trigonal In2Ga2S3Se (P3m1, trigonal), pressurized to 4.5 GPa / r²SCAN50 / calculated band-gap energy: 3.78 eV
orthorhombic V2B3 (Cmcm, orthorhombic), (001) biaxial strain, ε = +1% / r2SCAN meta-GGA / calculated band-gap energy: 0.00 eV
tetragonal CdBiO2I (I4mm, tetragonal) / SOGGA11 / calculated band-gap energy: 1.78 eV [experiment: CdBiO2I (alloy, I4/mmm): band gap = 2.52 eV (nanostructure, optical absorption edge)]
Hf2ZrPbSe8 (P3m1) / HSE06+D3(BJ) / calculated band-gap energy: 0.43 eV